DD-r2SCANH gives Ge substituting for Si in SnSiO4 [Cmmm] (1 in 4) a theoretical maximum bandgap in the neighbourhood of the Fermi energy of 5.233 eV and a theoretical E_LUMO − E_HOMO of 5.233 eV. r2SCAN gives a neutral Cu_Al center in PtCu2Al [I-4m2] (32-atom supercell) a mean density of states in a window of roughly ±0.4 eV centred on EF of 0.308 states/eV per atom. PBEsol predicts that the (101) surface of Pr2BiO2 [I4/mmm] (11.3 Å film) has a theoretical band gap of 0.0 eV. PBEsol predicts that the (0 0 1) facet of Ti2Fe3Pt4 [C2/m] (d_slab = 15.3 Å) has an avg. NN distance rNN of 2.618 Å, a film thickness measured between the outermost atomic centers of 14.18 Å and a shortest interatomic distance of 2.538 Å. As measured, undoped Li2O (Fm-3m) has an optical gap of 6.6 eV (optical absorption). r2SCAN predicts that an Ir_Li center in Li2O [Fm-3m] (substitution level 1/32) has a theoretical maximum bandgap in the neighbourhood of the Fermi energy of 1.423 eV. optB86b-vdW gives a neutral V_Pb center (site 4 of 6) in Pb6SnSSe6 [Cm] (pure-element reservoirs, 42-atom supercell) (remark: doubtful: it includes the strain energy of another functional's geometry) a formation energy E_f of 2.1 eV. RS-DDH predicts that In3BiSb2S6 [Cm] has a theoretical band gap of 0.9 eV. SevenNet-l3i5 (machine-learned potential) gives the (1 1 0) facet of RuCoGa2 [Fm-3m] (d_slab = 4.1 Å) an E_surf of 1.5 J/m². r2SCAN gives BaSr2Au3In9 [Fmm2] a ΔEf of -0.6 eV per atom. LDA gives the (10-10) surface of Ga6SbAs5 [P31m] (18.2 Å film) (remark: doubtful: it includes the strain energy of another functional's geometry) an E_surf of 0.7 J/m². SevenNet-0 (machine-learned potential) predicts that the (0 1 0) facet of Ga2BiSbO8 [Cmmm] (d_slab = 10.0 Å) has an E_surf of 0.3 J/m². BEEF-vdW predicts that F substituting for N (site 6 of 6) in Hf4Zr3CN6 [Cm] (1 in 18) has a mean density of states in a window of roughly ±0.4 eV centred on EF of 0.313 states/eV per atom. r2SCAN+SOC predicts that the (0 0 1) facet of Rh5Pt4 [I4/mmm] (d_slab = 7.7 Å) has a mean density of states in a window of roughly ±0.2 eV centred on EF of 1.639 states/eV per atom. HISS predicts that the (11-20) facet of Ta3AsP2 [P-6m2] (d_slab = 5.0 Å) has a mean density of states in a window of roughly ±0.2 eV centred on EF of 0.545 states/eV per atom. HSE06 predicts that a Pd_Pt center in MgIrPtZn [F-43m] (substitution level 1/8) has a mean density of states in a window of roughly ±0.4 eV centred on EF of 0.236 states/eV per atom. PBEsol gives the (10-10) facet of YRhZn [P-62m] (d_slab = 6.1 Å) an E_surf of 1.6 J/m².